Computed values

A neutral vacancy on the Te sublattice (next to 6 In) in ordered In$_{0.5}$Ga$_{0.5}$S$_{0.25}$Te$_{0.75}$ (space group R3m, #160) (pure-element reservoirs, 32-atom supercell) was studied in TM (remark: doubtful: it includes the strain energy of another functional's geometry), where its formation enthalpy equals 1.66 eV.
Within HSE, a Na substitutional on In in zinc-blende indium monoarsenide (space group F$\bar{4}$3m, #216) (1 out of 16) is found to have a calculated maximum bandgap in the neighbourhood of the Fermi energy of 0.375 eV and a calculated energy gap between occupied and unoccupied states of 0.000 eV. Experimentally, undoped InAs (zincblende, F-43m) has a band gap of 0.35 eV (300 K).
The (101) surface of Mn3B2 (space group P4/mbm) (3.8 Å film) was studied in HSE, where its D(E) averaged from about 0.2 eV below to about 0.2 eV above E$_F$ equals 0.242 states/eV per atom, its spin polarisation in the vicinity of the Fermi level equals -2.11 % and its largest atomic spin magnetic moment equals 3.739 μ_B.
A 2D slab of TaSnS$_4$ (space group C2/m, #12) (layer count 2) was studied in rev-vdW-DF2, where its D(E) averaged from about 0.2 eV below to about 0.2 eV above E$_F$ equals 0.399 states/eV per atom.
A neutral vacancy on the Pb sublattice (site 2 of 2) in TaFe$_2$Pb$_3$O$_9$ (space group P$\bar{3}$m1, #164) (calculated in a cell of 30 atoms) was studied in r²SCAN, where its D(E) averaged from about 0.4 eV below to about 0.4 eV above E$_F$ equals 0.084 states/eV per atom, its total spin moment m$_s$ of the cell equals 16 μ_B and its largest atomic spin magnetic moment equals 3.846 μ_B.
A Nb substitutional on vanadium (site 2 of 2) in YInV$_2$O$_8$ (space group I$\bar{4}$m2, #119) (1 out of 6) was studied in DD-r2SCANH, where its calculated maximum bandgap in the neighbourhood of the Fermi energy equals 5.221 eV and its calculated energy gap between occupied and unoccupied states equals 5.221 eV.
A neutral Co-on-Fe antisite in FeCo$_3$Pt$_4$ (space group I4/mmm, #139) (calculated in a cell of 32 atoms) was studied in r²SCAN, where its mean outward displacement of first-shell atoms from the defect site equals -0.002 Å and its largest displacement magnitude among host-lattice atoms equals 0.017 Å.
Within HSE, the (100) face of Pt$_4$CuGa (space group C2/m, #12) (22.0 Å thick film) is found to have a calculated energy band gap of 0.00 eV.
PrRuSi (space group P4/nmm, #129) was studied in HSE, where its D(E) averaged from about 0.4 eV below to about 0.4 eV above E$_F$ equals 0.529 states/eV per atom, its spin polarisation in the vicinity of the Fermi level equals -6.88 % and its largest atomic spin magnetic moment equals 2.075 μ_B. In the lab, it shows an ordered moment of 2.67 μB (for Pr, by neutron diffraction).
Within WC, AuSnSb (space group P2$_1$3, #198) is found to have a D(E) averaged from about 0.4 eV below to about 0.4 eV above E$_F$ of 0.439 states/eV per atom.
Within SevenNet-0 (machine-learned potential), a Mn substitutional on W (next to 6 Mo and 2 W) in W$_2$Mo (space group C2/m, #12) (1 out of 16) is found to have a substitution energy E$_{sub}$ of -0.34 eV.
Within HSEsol, a neutral vacancy on the Si sublattice (4-fold site) in La$_2$Ir$_4$CuSi$_3$ (space group P$\bar{4}$m2, #115) (calculated in a cell of 30 atoms) is found to have a D(E) averaged from about 0.4 eV below to about 0.4 eV above E$_F$ of 0.326 states/eV per atom.
Within PET-OMat-S (machine-learned potential), LaYAsSb (space group R3m, #160) is found to have a volume per atom of 29.7 Å^3/atom.
ordered Hg$_{0.2}$Zn$_{0.8}$Te (space group R3m, #160) was studied in PET-OMAD-S (machine-learned potential), where its lowest optical phonon frequency at Γ (imaginary shown as negative) equals 19.83 1/cm.
Within r²SCAN, Cu substituting for Ni (site 3 of 4) in Fe2CoPt7Ni4 (space group P4mm) (25% Cu) is found to have a D(E) averaged from about 0.4 eV below to about 0.4 eV above E$_F$ of 0.835 states/eV per atom, a spin polarisation in the vicinity of the Fermi level of -55.60 %, a total spin moment m$_s$ of the cell of 13.57 μ_B and a largest atomic spin magnetic moment of 3.283 μ_B.
Within r²SCAN, a Li substitutional on Cu in NbRh$_2$Cu (space group P4/mmm, #123) (1 out of 8) is found to have a substitution energy E$_{sub}$ of 0.10 eV.
BaSrPdAg3Ga4 (space group I212121) was studied in r²SCAN (remark: doubtful: the cells may differ in a second way, such as a distortion that only some of them made, so their differences needn't come from the stated change), where its alloy formation enthalpy from the P$\bar{4}$m2 parent compounds Ba$_2$PdAg$_3$Ga$_4$ and Sr$_2$PdAg$_3$Ga$_4$ equals -1.287 meV per atom.
Within GGA-PBEsol, Se substituting for As (site 2 of 3) in InAl5N3As3 (space group Cm) (1 in 9) is found to have a D(E) averaged from about 0.4 eV below to about 0.4 eV above E$_F$ of 0.092 states/eV per atom.
Within GGA-PBEsol, a Zn substitutional on In in Hf$_6$RuIn$_2$ (space group P$\bar{6}$2m, #189) (1 out of 6) is found to have a D(E) averaged from about 0.4 eV below to about 0.4 eV above E$_F$ of 1.047 states/eV per atom.
Within SCAN, an Au substitutional on Cu (6-fold site) in Ni$_4$Cu$_3$In$_3$ (space group P$\bar{3}$m1, #164) (1 out of 9) (remark: doubtful: it includes the strain energy of another functional's geometry) is found to have a substitution energy E$_{sub}$ of -0.45 eV.
Ca$_2$GeP$_2$ (space group Cmc2$_1$, #36) was studied in r2SCAN+D3(BJ), where its volume per atom equals 22.0 Å^3/atom.
ordered Sr$_{0.5}$Ca$_{0.5}$RuPb$_2$O$_6$ (space group P$\bar{1}$, #2) was studied in HSE, where its net spin moment equals 0.20 μB/atom.
Within r²SCAN, the (110) face of AgCuSn (space group F$\bar{4}$3m, #216) (8.6 Å thick film) (remark: doubtful) is found to have a work function of 4.43 eV.
Ga substituting for B in Mg2Ir5B2As (space group P4/mbm) (1 in 12) was studied in rev-vdW-DF2, where its D(E) averaged from about 0.4 eV below to about 0.4 eV above E$_F$ equals 0.311 states/eV per atom.